Q: What does LDA give for BaSrSn2O4 (P21) (remark: doubtful: it includes the strain energy of another functional's geometry)?
A: The BaSnO2–SrSnO2 mixing energy (P21/c endmembers as reference) is 16.72 meV/atom.

Q: What does optB88-vdW give for Ge3SeS5 (#5)?
A: The effective mass of electrons is 0.41 m_e.

Q: What does HSE06@PBE give for the (11-20) surface of MgPbSeTe (R3m) (6.4 Å film)?
A: The theoretical smallest valence-to-conduction band gap at the same k-point is 1.267 eV.

Task: estimate the r2SCAN+rVV10 result for a neutral tungsten-on-sulfur antisite defect (W(S)) in NbWSSe3 (#25) (24-atom supercell) (remark: doubtful: the cells may differ in a second way, such as a distortion that only some of them made, so their differences needn't come from the stated change).
Answer: mean outward relaxation of the nearest neighbours around the defect -0.138 Å and largest displacement of a host atom 0.801 Å

Task: estimate the PBEsol result for substitutional indium on the titanium site (In(Ti)) (site 2 of 2) in Ti2Si3C5 (#160) (doped with 25% indium).
Answer: cell parameter a 3.173 Å, cell parameter along the c axis 39.93 Å, average of the 4 shortest interatomic distances from the doping site 2.176 Å and change in cell volume per atom 2.312 %

Q: What does PBE+D3 give for the (11-20) surface plane of MgHgSe2 (#156) (6.4 Å thick)?
A: The E_vac − E_CBM is 3.94 eV.

Q: What does PBE give for the (1 1 0) surface plane of NbNO (#109) (4.2 Å thick)?
A: The average nearest-neighbor distance is 1.877 Å, the z_max − z_min of the slab's atomic positions is 3.663 Å and the shortest interatomic distance d_min is 1.866 Å.

Task: estimate the PBEsol+D3 result for the (1 0 0) surface plane of InGaAlAs3 (#44) (8.2 Å thick).
Answer: E_vac − E_CBM 4.11 eV

Q: What does PBE give for a neutral Ta-on-Ag antisite in AgTaO3 (R-3c) (30-atom cell)?
A: The mean outward relaxation of the nearest neighbours around the defect is -0.374 Å and the largest displacement of a host atom is 0.644 Å.

Task: estimate the PBEsol result for the (1 1 0) surface plane of V2MnFe (#123) (4.0 Å thick).
Answer: average nearest-neighbor distance 2.306 Å, z_max − z_min of the slab's atomic positions 1.985 Å and shortest interatomic distance d_min 2.303 Å

Task: estimate the PBEsol result for In4Ga4As4BiSb3 (#160) (remark: doubtful).
Answer: elastic stiffness constant C44 22.85 GPa, ν (Hill average) 0.351, longitudinal sound velocity vl (polycrystalline) 3.590 km s⁻¹, polycrystalline transverse sound velocity 1.719 km s⁻¹ and θD from elastic constants 187.9 K

Task: estimate the PW91 result for the (1 1 0) surface plane of HfZrNbN3 (#107) (4.5 Å thick).
Answer: near-Fermi-level density of states (DOS, window half-width ≈ 0.2 eV) 0.484 states/eV per atom

Task: estimate the PBE result for the (11-20) surface plane of B2NP (#160) (5.8 Å thick).
Answer: ionisation energy 5.38 eV

Q: What does PET-MAD-S 1.6 (machine-learned potential) give for BaSr3Si8 (#155)?
A: The bulk elastic modulus is 58 GPa.

Task: estimate the SevenNet-l3i5+D3(BJ) (machine-learned potential) result for a neutral oxygen vacancy (V(O)) (next to 6 Li and 1 Ti) in Li8TiO6 (#185) (30-atom supercell, elemental reference states).
Answer: defect formation enthalpy ΔHf 6.98 eV

Q: What does PBE+D3 give for the (11-20) surface plane of In3PSb2 (#156) (9.1 Å thick)?
A: The E_vac − E_CBM is 3.92 eV.

Q: What does optB88-vdW give for the (10-10) surface of IrTe2 (P-3m1) (10.2 Å film)?
A: The γ_surf is 0.91 J m-2.

Task: estimate the PET-OMAD-S (machine-learned potential) result for Si3GeSn2 (#156).
Answer: Voigt–Reuss–Hill shear modulus 30.25 GPa, E_VRH 78.14 GPa, elastic stiffness constant C11 108.9 GPa, elastic stiffness constant C12 41.91 GPa, elastic stiffness constant C13 35.38 GPa and elastic stiffness constant C33 119.3 GPa

Q: What does r2SCAN give for the (1 1 0) surface plane of Mo2Co2Ni (#139) (7.4 Å thick) (remark: doubtful: it includes the strain energy of another functional's geometry)?
A: The γ_surf is 2.80 J m-2.

Task: estimate the PET-OMat-S+D3(BJ) (machine-learned potential) result for B5N2P3 (#44).
Answer: E_f -0.44 eV per atom

Q: What does PBE+D3(BJ) give for a sheet of t-barium tin tetrafluoride (2 ML)?
A: The average nearest-neighbor distance is 2.345 Å, the vertical distance between the top and bottom atoms is 19.14 Å and the average interlayer spacing is 10.86 Å.

Q: What does PBE give for HfZrS4 (#7)?
A: The direction-averaged hole mass mh (harmonic mean) is 0.374 m_e.

Task: estimate the GLLB-SC result for the (1 1 0) surface plane of HfGeTe4 (#36) (7.7 Å thick).
Answer: theoretical bandgap 1.22 eV
Experimentally, bulk HfGeTe4 (Cmc21) has an optical gap of 0.6 eV (assuming an indirect gap, at room temperature, from a Tauc plot of absorption).

Q: What does HSE06 give for substitutional antimony on the tellurium site (Sb(Te)) (site 2 of 2) in Mg2Hg2SeTe3 (#25) (doped with 8.33% antimony) (remark: doubtful: the step to a band edge, which was taken from another method's bands, may not hold here)?
A: The theoretical energy separation between the highest filled and lowest empty states is 0.121 eV.

Q: What does PET-MAD-S 1.6 (machine-learned potential) give for Cs3KF4 (#221)?
A: The θD from elastic constants is 191.3 K.

Q: What does PBE give for the (0 1 0) surface plane of Ca2AgGe (#38) (3.9 Å thick)?
A: The E_vac − EF is 2.31 eV.

Q: What does PET-OMat-S+D3(BJ) (machine-learned potential) give for a sheet of BiSbSeTe2 (#160) (2 ML)?
A: The cleavage energy Ecl is 0.40 J m-2.

Task: estimate the PBEsol result for NaLiTa2O6 (R3).
Answer: average volume per atom 11.3 Å3/atom

Task: estimate the PBE0@PBE result for the (1 1 0) surface plane of chalcopyrite-type zinc tin diphosphide (6.0 Å thick).
Answer: theoretical bandgap 1.31 eV
When bulk ZnSnP2 (chalcopyrite, I-42d) is measured, the band gap is 1.66 eV (at Γ).

Task: estimate the PBEsol result for the (100) surface of TaWMo (I4mm) (6.4 Å film).
Answer: average nearest-neighbor distance 2.609 Å, z_max − z_min of the slab's atomic positions 4.818 Å and shortest interatomic distance d_min 2.526 Å

Q: What does PBE0@PBE give for InAl2P3 (#156)?
A: The theoretical bandgap is 2.62 eV.

Q: What does MS2 give for the (10-10) surface plane of wurtzite aluminium antimonide (11.3 Å thick)?
A: The E_vac − E_CBM is 3.82 eV.
When AlSb (zincblende, F-43m) is measured, the electron affinity is 3.64 eV (298 K).